When YLaNa$_{2}$O$_{4}$ [C2/m, No. 12] is calculated with LDA (VWN), the electron effective mass is 0.45 m_e.

In the lab, unstrained MgGeO3 (ilmenite, R-3) shows a bulk modulus of 187 GPa (cubic-anvil XRD). We ran rigid-ion Morse (force field) on MgGeO$_{3}$ [R-3, No. 148] (fixed MgTiO$_{3}$ cell) and found that its bulk modulus is 133 GPa.

We ran DFT-PBEsol on CoRh [R-3m, No. 166] (-3% (11-20) biaxial strain) and found that its volume is 11.7 Å³/atom.

When Ge$_{9}$Si [R3m, No. 160] is calculated with Tersoff (force field), the bulk modulus is 78 GPa.

When Zn$_{3}$S$_{2}$Se [P3m1, No. 156] is calculated with PET-MAD-S 1.6+D3(BJ) (machine-learned potential), the volume is 20.3 Å³/atom.

Experiment gives Mg0.5Zn0.5O (alloy) a band gap of 4.5 eV (film, metastable solid solution). We ran HSE06@PBE on ZnMgO$_{2}$ [R-3m, No. 166] (-1% (0001) biaxial strain) and found that its calculated band gap is 4.83 eV.

Experimentally, WSi2 (I4/mmm) has a highest zone-centre phonon of 450 cm⁻¹ (film, Raman scattering). When WSi$_{2}$ [P6/mmm, No. 191] is calculated with DFT (LDA) (remark: without LO-TO splitting), the highest zone-center phonon is 389 cm-1.

When GaInSe$_{2}$ [P-6m2, No. 187] is calculated with GW (G0W0 from PBE), the calculated smallest direct gap is 1.133 eV.

When Co$_{3}$Ru$_{5}$MoNb$_{3}$ [Pmm2, No. 25] (+1% [001] uniaxial strain) is calculated with MACE-MPA-0 (machine-learned potential), the volume is 14.3 Å³/atom.

When WNbC [P4/nmm, No. 129] is calculated with DFT-r2SCAN, the formation energy is -0.43 eV/atom.

We ran DFT-PBE on Sn$_{4}$Zn$_{2}$Mn$_{6}$Ho [P6/mmm, No. 191] and found that its formation energy is -0.03 eV/atom.

We ran PET-OMAD-S (machine-learned potential) on Sn$_{2}$Cu$_{3}$Ag$_{2}$Pd [Pm, No. 6] and found that its bulk modulus is 116 GPa.